Simulation summary

K2TlAlS4 [I-4] by r2SCAN -> average volume per atom 27 Å³/atom
BeP2O6 [I41/a] by r2SCAN+rVV10 -> average volume per atom 14 Å³/atom; vs measured: BeP2O6 (P21/c): volume 11.51 Å³/atom (diffraction)